Bi2HfO4S [P21/c] by r2SCAN+rVV10 => electron density-of-states effective mass 0.37 m_e, valence-band DOS effective mass 4.70 m_e, minimum interband spacing to the next-higher band over near-edge electron states 0.18 eV, m*_e along the lightest axis 0.20 m_e, abs(E_c↑ − E_c↓) 0.00 eV, vertical energy gap from the conduction band edge to the next band up 0.24 eV
barium lead titanium oxide (Ba2PbTiO6) [Amm2, No. 38] by r²SCAN => electron density-of-states effective mass 0.49 m_e, valence-band DOS effective mass 2.22 m_e, minimum interband spacing to the next-higher band over near-edge electron states 2.50 eV, m*_e along the lightest axis 0.48 m_e, effective electron mass m_n* in the direction of largest mass 0.52 m_e, abs(E_c↑ − E_c↓) 0.00 eV
Ga2Zn4As3I5 [Pmm2, No. 25] by r2SCAN, without spin-orbit coupling, at 300 K => electron density-of-states effective mass 0.16 m_e, valence-band DOS effective mass 0.72 m_e
PON [P2_12_12_1, No. 19] by r²SCAN => electron density-of-states effective mass 0.58 m_e, valence-band DOS effective mass 3.84 m_e, minimum interband spacing to the next-higher band over near-edge electron states 0.05 eV, m*_e along the lightest axis 0.53 m_e, effective electron mass m_n* in the direction of largest mass 0.68 m_e, abs(E_c↑ − E_c↓) 0.00 eV
calcium hafnium nitride (Ca4HfN4) [P-1, No. 2] by r²SCAN => electron density-of-states effective mass 0.44 m_e, valence-band DOS effective mass 3.11 m_e, minimum interband spacing to the next-higher band over near-edge electron states 0.74 eV, m*_e along the lightest axis 0.38 m_e, effective electron mass m_n* in the direction of largest mass 0.58 m_e, abs(E_c↑ − E_c↓) 0.00 eV
ZnB2S4 [I-4, No. 82] by r2SCAN+rVV10 => electron density-of-states effective mass 0.59 m_e, valence-band DOS effective mass 3.27 m_e, minimum interband spacing to the next-higher band over near-edge electron states 0.56 eV, m*_e along the lightest axis 0.51 m_e, effective electron mass m_n* in the direction of largest mass 0.75 m_e, abs(E_c↑ − E_c↓) 0.00 eV
SnP2O7 [P63/m] by a calculation of effective masses (r2SCAN on HSE06's structure, without spin-orbit coupling) => electron density-of-states effective mass 0.64 m_e, valence-band DOS effective mass 17.16 m_e, avg. m_h* 15.30 m_e, minimum interband spacing to the next-higher band over near-edge electron states 0.58 eV, m*_e along the lightest axis 0.58 m_e, effective electron mass m_n* in the direction of largest mass 0.70 m_e
lead bismuth selenide (Pb12Bi2Se15) [I4/m, No. 87] by r2SCAN+rVV10, without spin-orbit coupling, at 300 K => electron density-of-states effective mass 0.86 m_e, valence-band DOS effective mass 0.74 m_e
Mg2Bi4NaO4F9 [Cc, No. 9] by a calculation of effective masses (r2SCAN on HSE06's structure, without spin-orbit coupling) => electron density-of-states effective mass 0.74 m_e, valence-band DOS effective mass 6.64 m_e, avg. m_h* 9.21 m_e, minimum interband spacing to the next-higher band over near-edge electron states 0.12 eV, m*_e along the lightest axis 0.43 m_e, effective electron mass m_n* in the direction of largest mass 5.66 m_e
silver bromide (AgBr) [P4/nmm, No. 129] by r2SCAN+rVV10 => electron density-of-states effective mass 0.23 m_e, valence-band DOS effective mass 4.06 m_e, minimum interband spacing to the next-higher band over near-edge electron states 1.46 eV, m*_e along the lightest axis 0.22 m_e, effective electron mass m_n* in the direction of largest mass 0.26 m_e, abs(E_c↑ − E_c↓) 0.00 eV [experiment: AgBr (Fm-3m): electron mass 0.289 m_e (polaron mass, low temperature, cyclotron resonance)]
Cd3HgAs2Br2 [Pmma, No. 51] by r2SCAN+rVV10 => electron density-of-states effective mass 0.17 m_e, valence-band DOS effective mass 1.62 m_e, minimum interband spacing to the next-higher band over near-edge electron states 0.98 eV, m*_e along the lightest axis 0.12 m_e, effective electron mass m_n* in the direction of largest mass 0.26 m_e, abs(E_c↑ − E_c↓) 0.00 eV
bismuth oxide (Bi2O3) [Pccn, No. 56] by a calculation of effective masses (r2SCAN on HSE06's structure, without spin-orbit coupling) => electron density-of-states effective mass 0.53 m_e, valence-band DOS effective mass 1.34 m_e, avg. m_h* 1.23 m_e, minimum interband spacing to the next-higher band over near-edge electron states 0.53 eV, m*_e along the lightest axis 0.40 m_e, effective electron mass m_n* in the direction of largest mass 0.80 m_e
AgI-IV by r2SCAN+rVV10 => electron density-of-states effective mass 0.24 m_e, valence-band DOS effective mass 1.46 m_e, minimum interband spacing to the next-higher band over near-edge electron states 2.58 eV, m*_e along the lightest axis 0.24 m_e, effective electron mass m_n* in the direction of largest mass 0.27 m_e, abs(E_c↑ − E_c↓) 0.00 eV [experiment: AgI (phase not stated): electron mass 0.53 m_e (weighted average over directions)]
AgCl [P4/nmm] by r2SCAN+rVV10 => electron density-of-states effective mass 0.28 m_e, valence-band DOS effective mass 4.83 m_e, minimum interband spacing to the next-higher band over near-edge electron states 1.82 eV, m*_e along the lightest axis 0.27 m_e, effective electron mass m_n* in the direction of largest mass 0.31 m_e, abs(E_c↑ − E_c↓) 0.00 eV [experiment: AgCl (Fm-3m): electron mass 0.302 m_e]
BeZn5Se4Br4 [Cmm2, No. 35] by a calculation of effective masses (r2SCAN on HSE06's structure, without spin-orbit coupling) => electron density-of-states effective mass 0.29 m_e, valence-band DOS effective mass 3.02 m_e, avg. m_h* 0.97 m_e, minimum interband spacing to the next-higher band over near-edge electron states 1.08 eV, m*_e along the lightest axis 0.24 m_e, effective electron mass m_n* in the direction of largest mass 0.43 m_e
Ga2LiSbTe2 [I-4m2, No. 119] by r2SCAN+rVV10, without spin-orbit coupling, at 300 K => electron density-of-states effective mass 0.11 m_e, valence-band DOS effective mass 1.31 m_e
Hf4GeSe9 [R-3m, No. 166] by r2SCAN+rVV10, without spin-orbit coupling, at 300 K => electron density-of-states effective mass 0.31 m_e, valence-band DOS effective mass 1.64 m_e
ordered Sb2Te0.5S2.5 [Pmn2_1, No. 31] by r2SCAN+D4, without spin-orbit coupling, at 300 K => electron density-of-states effective mass 2.04 m_e, valence-band DOS effective mass 1.09 m_e
InZrSe3 [R-3] by r2SCAN, without spin-orbit coupling, at 300 K => electron density-of-states effective mass 2.91 m_e, valence-band DOS effective mass 2.62 m_e
TlF3 [R-3c] by r²SCAN => electron density-of-states effective mass 0.48 m_e, valence-band DOS effective mass 9.87 m_e, minimum interband spacing to the next-higher band over near-edge electron states 4.41 eV, m*_e along the lightest axis 0.44 m_e, effective electron mass m_n* in the direction of largest mass 0.51 m_e, abs(E_c↑ − E_c↓) 0.00 eV
lithium cadmium gallium oxide (Li2CdGa2O5) [C222, No. 21] by a calculation of effective masses (r2SCAN on HSE06's structure, without spin-orbit coupling) => electron density-of-states effective mass 0.44 m_e, valence-band DOS effective mass 7.32 m_e, avg. m_h* 4.82 m_e, minimum interband spacing to the next-higher band over near-edge electron states 2.16 eV, m*_e along the lightest axis 0.42 m_e, effective electron mass m_n* in the direction of largest mass 0.52 m_e
HgNa2GeS4 [Pmn2_1, No. 31] by r²SCAN => electron density-of-states effective mass 0.28 m_e, valence-band DOS effective mass 3.65 m_e, minimum interband spacing to the next-higher band over near-edge electron states 0.87 eV, m*_e along the lightest axis 0.20 m_e, effective electron mass m_n* in the direction of largest mass 0.37 m_e, abs(E_c↑ − E_c↓) 0.00 eV
Mg2GeS4 [Pnma] by r2SCAN+rVV10 => electron density-of-states effective mass 0.95 m_e, valence-band DOS effective mass 1.53 m_e, minimum interband spacing to the next-higher band over near-edge electron states 0.15 eV, m*_e along the lightest axis 0.51 m_e, effective electron mass m_n* in the direction of largest mass 0.86 m_e, abs(E_c↑ − E_c↓) 0.00 eV
zinc oxide (ZnO) [P4/nmm, No. 129] by r2SCAN+rVV10 => electron density-of-states effective mass 0.22 m_e, valence-band DOS effective mass 1.30 m_e, minimum interband spacing to the next-higher band over near-edge electron states 3.53 eV, m*_e along the lightest axis 0.20 m_e, effective electron mass m_n* in the direction of largest mass 0.24 m_e, abs(E_c↑ − E_c↓) 0.00 eV [experiment: ZnO (phase not stated): electron mass 0.27 m_e (4 K)]